As measured, MnO (Fm-3m) has a volume of 10.96 Å³/atom (diffraction). r2SCAN+rVV10 gives manganosite (MnO) a volume of 10.6 Å³ per atom.